How well do first-principles methods describe BaCu8P4 (I4/m)?

Volume: calculated: r²SCAN 15.18 Å³/atom; GGA-PBE 15.58 Å³/atom | measured: 15.49 Å³/atom (diffraction)